Computed values

compound & symmetry & system & method & remark & result & expt. \\
\hline
CoMoRuAu & F$\bar{4}$3m, cubic & 2 GPa & PBE & - & a-axis length 6.178 Å; density ρ 12.76 g/cm³; mean nearest-neighbour distance 2.675 Å; Co-site bond length averaged over the 8 nearest neighbours 2.675 Å & - \\
AuPbO$_2$ & P6$_3$/mmc, hexagonal & - & LDA & - & electronic DOS in a window of about ±0.2 eV centered on the Fermi energy 0.365 states/eV per atom & - \\
SrZn$_2$Sb$_2$ & P$\bar{3}$m1, trigonal & -3% uniaxial strain parallel to [11$\bar{2}$0] & SevenNet-l3i5 (machine-learned potential) & - & volume 27.7 A^3/atom & unstrained SrZn2Sb2 (P-3m1): volume = 27.06 Å³/atom (diffraction) \\
tin selenide & - & ultrathin sheet & optB86b-vdW & doubtful & m$_e$* 0.11 m_e & - \\
ordered Sc$_{0.25}$Al$_{0.75}$N & P3m1, trigonal & 4 GPa & LDA & - & ⟨ε$_∞$⟩ 5.287; direction-averaged n(0) 2.299; signed birefringence (n$_ε$ − n$_ω$) -0.009 & - \\
Cd$_2$SnMgO$_4$ & Pmm2, orthorhombic & (001) biaxial strain, ε = +1.6% & PBE0@PBE & - & calculated direct gap E$_g$,dir 3.251 eV & - \\
Hf2TiO6 & P-3m1 & on the lattice of Hf2ZrO6 & PBEsol & - & calculated direct gap E$_g$,dir 1.858 eV & - \\
TaAl$_2$ & Cmmm, orthorhombic & - & LDA & - & calculated energy band gap 0.00 eV & - \\
calcium orthogermanate & Pbam, orthorhombic & - & BLYP & - & m$_h$* (harmonic average over directions) 1.984 m_e & - \\
ZnSnS$_3$ & P3m1, trigonal & starting from the monoclinic Cm structure & PBE+D3 & doubtful: it includes the strain energy of another functional's geometry & energy relative to the P3m1 phase 0.05 meV atom⁻¹ & - \\
tin dioxide & Fd$\bar{3}$m, cubic & in the TiO$_2$ lattice & LDA & - & mean nearest-neighbour distance 1.795 Å; Sn-site bond length averaged over the 4 nearest neighbours 1.795 Å & - \\
Sc$_2$BN$_3$ & P$\bar{3}$m1, trigonal & - & r2SCAN & - & volume 9.4 A^3/atom & - \\